Calculated properties

PET-MAD-S 1.6 (machine-learned potential) run on AgRh2La2 (No. 10), under biaxial strain of +1.2% in the (001) plane (remark: without LO-TO splitting) finished: highest optical phonon frequency at Γ = 166 cm-1
DFT (r2SCAN) run on ZnMgO2 (No. 166) (remark: without LO-TO splitting) finished: highest optical phonon frequency at Γ = 557 cm-1
PET-OMAD-S+D3(BJ) (machine-learned potential) run on MoW3S3Se5 (No. 156), under biaxial strain of -2% in the (0001) plane (remark: without LO-TO splitting) finished: highest optical phonon frequency at Γ = 429 cm-1
PET-MAD-S 1.6 (machine-learned potential) run on V3Cu2 (I4/mmm), at 6 GPa (remark: without LO-TO splitting) finished: highest optical phonon frequency at Γ = 331 cm-1
DFT (r2SCAN) run on Al3InP2Sb2 (No. 8), under biaxial strain of +2% in the (001) plane (remark: without LO-TO splitting) finished: highest optical phonon frequency at Γ = 406 cm-1
DFT (r2SCAN) run on MnMgC2O6 (No. 148), under biaxial strain of -1% in the (10-10) plane (remark: without LO-TO splitting) finished: highest optical phonon frequency at Γ = 1450 cm-1
DFT-PBEsol run on YLaO4 (No. 1), under biaxial strain of +3% in the (010) plane (remark: without LO-TO splitting) finished: highest optical phonon frequency at Γ = 851 cm-1
DFT-PBEsol run on HgCd2MgTe4 (No. 6), under 2 GPa pressure (remark: without LO-TO splitting) finished: highest optical phonon frequency at Γ = 267 cm-1
SevenNet-l3i5 (machine-learned potential) run on ZnAgMg2Ba (No. 107) (remark: without LO-TO splitting) finished: highest optical phonon frequency at Γ = 186 cm-1
HISS run on In2Zn2PtPdTi2 (No. 115) (remark: without LO-TO splitting) finished: highest optical phonon frequency at Γ = 248 cm-1
DFT (r2SCAN) run on Ga5AgTe8 (No. 111) (remark: without LO-TO splitting) finished: highest optical phonon frequency at Γ = 236 cm-1
DFT-PBEsol run on WHfAg2O6 (No. 148) (remark: without LO-TO splitting) finished: highest optical phonon frequency at Γ = 881 cm-1
PET-MAD-S 1.6 (machine-learned potential) run on Pt2Ta (No. 63), [001], [100] shear strain component = +1.5% (remark: without LO-TO splitting) finished: highest optical phonon frequency at Γ = 178 cm-1
DFT (LDA) run on KRbO (No. 216) (remark: without LO-TO splitting) finished: highest optical phonon frequency at Γ = 216 cm-1
DFT (r2SCAN) run on InGa2BP4 (R3m) (remark: without LO-TO splitting) finished: highest optical phonon frequency at Γ = 726 cm-1
rVV10 run on Sn2CaBr6 (No. 166) (remark: without LO-TO splitting) finished: highest optical phonon frequency at Γ = 222 cm-1
SevenNet-l3i5 (machine-learned potential) run on PtGdLiGe2 (No. 119) (remark: without LO-TO splitting) finished: highest optical phonon frequency at Γ = 372 cm-1
hybrid DFT (HSE06) run on CuCo3NbTa (No. 160), under biaxial strain of -1.5% in the (0001) plane (remark: without LO-TO splitting) finished: highest optical phonon frequency at Γ = 419 cm-1
PET-MAD-S 1.6+D3(BJ) (machine-learned potential) run on SnS2 (R-3m), +4.5% uniaxial strain along [1-100] (remark: without LO-TO splitting) finished: highest optical phonon frequency at Γ = 361 cm-1 [experiment: unstrained SnS2 (P-3m1): highest zone-centre phonon = 339 cm⁻¹ (single crystal, room-temperature far-infrared reflectivity)]
hybrid DFT (HSE06) run on Zn2Sr3Ba (No. 99), uniaxially strained by +2% along [001], zero transverse strain (remark: without LO-TO splitting) finished: highest optical phonon frequency at Γ = 106 cm-1
DFT-PBEsol run on Nb2V (No. 139) (remark: without LO-TO splitting) finished: highest optical phonon frequency at Γ = 205 cm-1
DFT (r2SCAN) run on Co2PtNi (I4/mmm), -3% biaxial strain in the (100) plane, other dimensions held (remark: without LO-TO splitting) finished: highest optical phonon frequency at Γ = 292 cm-1
GFN1-xTB (tight binding) run on zirconium trisulfide (ZrS3) (No. 11), uniaxially strained by +2.25% along [100] (remark: doubtful: it relaxed to a cell whose proportions differ from the given one's by over 8%; without LO-TO splitting) finished: highest optical phonon frequency at Γ = 497 cm-1 [experiment: unstrained ZrS3 (monoclinic ZrS3 type, P21/m): highest zone-centre phonon = 527 cm⁻¹ (Raman spectroscopy)]
DFT-PBEsol run on Al3PdTi2 (No. 166) (remark: without LO-TO splitting) finished: highest optical phonon frequency at Γ = 525 cm-1
DFT-PBEsol run on TlGaPBi (No. 9) (remark: without LO-TO splitting) finished: highest optical phonon frequency at Γ = 341 cm-1
DFT (r2SCAN) run on SnZnMgO4 (No. 74) (remark: without LO-TO splitting) finished: highest optical phonon frequency at Γ = 654 cm-1
DFT (r2SCAN) run on MoHfSi2C4 (No. 156) (remark: without LO-TO splitting) finished: highest optical phonon frequency at Γ = 891 cm-1
DFT-PBEsol run on pyrochlore lutetium titanate (No. 227), under biaxial strain of +1% in the (001) plane (remark: without LO-TO splitting) finished: highest optical phonon frequency at Γ = 779 cm-1
DFT-PBEsol run on Ga3InP2As2 (No. 156), under 1 GPa pressure (remark: without LO-TO splitting) finished: highest optical phonon frequency at Γ = 368 cm-1
DFT (r2SCAN) run on CoRbF6 (No. 166) (remark: without LO-TO splitting) finished: highest optical phonon frequency at Γ = 676 cm-1
hybrid DFT (HSE06) run on TiRu3C (Pm-3m), on the lattice of ZrRu3C (remark: without LO-TO splitting) finished: highest optical phonon frequency at Γ = 510 cm-1
DFT (r2SCAN) run on barium hexafluorostannate (BaSnF6) (No. 166), constrained to the BaIrF6 lattice (remark: without LO-TO splitting) finished: highest optical phonon frequency at Γ = 596 cm-1